Calculated properties

## rhombohedral AlGaNP (R3m), (11-20) face, 5.3 Å thick
PBE+D3(BJ) results
valence band maximum below the vacuum level: 5.1 eV

## NaCoF4 (Cmmm), (010) surface, 14.2 Å film
PBEsol+U results
γ_surf: 0.2 J m-2

## CdZnO2 (R3m), (11-20) surface, 10.1 Å film
PBEsol results
theoretical direct gap Eg,dir: 0.665 eV

## cubic CdO (F-43m), Ag_Cd defect, 1-in-16 replacement
PBEsol+D3 results
remark: doubtful
total spin moment ms of the cell: 0.352 μB
highest spin magnetic moment among all atomic sites: 0.107 μB

## Cd6S4TeSe (C222)
Stillinger-Weber (force field) results
average volume per atom: 27 Å^3/atom

## hexagonal SiC (P-6m2)
r2SCAN+rVV10 results
average volume per atom: 14 Å^3/atom
expt.: SiC (R3m): volume 10.33 Å³/atom (diffraction)

## Cd2Mg3Hg5S8TeSe (Pm)
MACE-MPA-0 (machine-learned potential) results
formation energy: -0.6 eV atom⁻¹

## Ti3MoSi4 (Pmmm), Fe substituting for Mo, under -1.5% of biaxial strain in the (010) plane (on the ordered crystal's own axes), 1 in 4
MACE-MPA-0 (machine-learned potential) results
ΔE_sub: 0.2 eV

## MgZnO2 (P3m1)
r²SCAN results
theoretical direct gap Eg,dir: 2.305 eV
expt.: MgZnO2 (alloy, P63mc): band gap 4.5 eV (film)

## cubic CoSr2H6 (Fm-3m), (111) face, 17.2 Å thick
PBE results
workfunction: 1.3 eV

## trigonal TiHf2CN2 (P3m1), S_C defect, 1-in-4 replacement
r²SCAN results
ΔE_sub: 0.6 eV

## monoclinic Cu2Ni (C2/m), (100) face, 3.8 Å thick
EAM (force field) results
γ_surf: 2.5 J m-2

## orthorhombic BiPO4 (Cmcm), (001) face, 10.8 Å thick
HSE06@PBE results
theoretical bandgap energy: 5.4 eV
expt.: BiPO4 (P21/c): optical gap 3.8 eV (from a Tauc plot for an indirect gap, at an unstated temperature, by diffuse reflectance, on a powder)

## MnP, (001)-oriented slab, ≈9-Å-thick layer
r2SCAN+rVV10 results
remark: doubtful: a missing or small moment may come from starting with too little spin, or none
workfunction: 5.1 eV

## monoclinic NbTaO5 (Cm), (010) face, 9.6 Å thick
r²SCAN results
valence band maximum below the vacuum level: 6.5 eV

## rhombohedral CoPdOSe (R3m), (11-20) face, 4.8 Å thick
PBE results
γ_surf: 0.6 J m-2

## SiO2, (100) film, about 8 Å thick
HSE06 results
theoretical direct gap Eg,dir: 7.377 eV

## cubic WO3, neutral V_W defect, periodic cell with 32 atoms
PBEsol results
mean radial displacement of the defect's first coordination shell (positive outward): 0.027 Å
maximum change in position of a host atom: 0.027 Å

## cubic BAs (F-43m), (110) face, 15.3 Å thick
HSE06 results
theoretical bandgap energy: 1.0 eV
expt.: BAs (cubic, F-43m): band gap 2.1 eV (single crystal, (110) face, approximate, interior of cleaved surface, p-type, possible tip-induced band bending, scanning tunnelling spectroscopy)

## B3 AlAs, (110) face, 22.3 Å thick
PBE results
valence band maximum below the vacuum level: 5.3 eV
expt.: AlAs (F-43m): ionisation energy 6 eV

## zincblende GaAs (F-43m), (110) face, 6.0 Å thick
r²SCAN results
remark: doubtful: it includes the strain energy of another functional's geometry
γ_surf: 0.8 J m-2
expt.: surface energy 0.87 J/m² ((110) face, fracture energy, fracture experiments)

## monoclinic Ge2BiSb3Te8 (Cm), atomically thin sheet, 2-layer
rev-vdW-DF2 results
cleaving energy: 0.4 J m-2

## trigonal ordered Mg0.25Zn0.75O (P3m1), (11-20) face, 6.4 Å thick
LDA results
E_vac − E_CBM: 4.3 eV

## monoclinic IrTiSi2 (P2_1/m)
r²SCAN results
remark: doubtful: it includes the strain energy of another functional's geometry
formation energy: -0.6 eV atom⁻¹

## orthorhombic CoFe3 (Pmma)
EAM (force field) results
average volume per atom: 12 Å^3/atom

## hexagonal PbTi3 (P6_3/mmc), (0001) face, 7.1 Å thick
PBEsol results
γ_surf: 1.7 J m-2

## Cu2ZnSnSeS3 (P1)
PET-OMAD-S+D3(BJ) (machine-learned potential) results
alloy formation enthalpy from the I-4 parent compounds Cu2ZnSnS4 and Cu2ZnSnSe4: 1.859 meV/atom

## trigonal MgCaTe2 (P3m1)
AM05 results
remark: doubtful
directionally averaged hole effective mass (harmonic mean): 1.179 mₑ

## KZnP (P63/mmc), neutral Zn interstitial, under -1% of biaxial strain in the (0001) plane, 24-atom cell, from the pure elements
PBE results
defect formation energy: 2.3 eV

## triclinic SnZrNa4Se6 (P1)
MACE-MPA-0 (machine-learned potential) results
Debye characteristic temperature from elastic data: 199.5 K

## Ru2NbTi, (110)-oriented slab, approx. thickness 9 Å, Pt instead of the outermost Ru
PBEsol results
workfunction: 4.3 eV

## CdHgSe2 (P3m1), (11-20) surface, 8.7 Å film
PBEsol results
average distance from each atom to its closest neighbor: 2.592 Å
film thickness measured between the outermost atomic centers: 6.890 Å
separation of the closest pair of atoms: 2.565 Å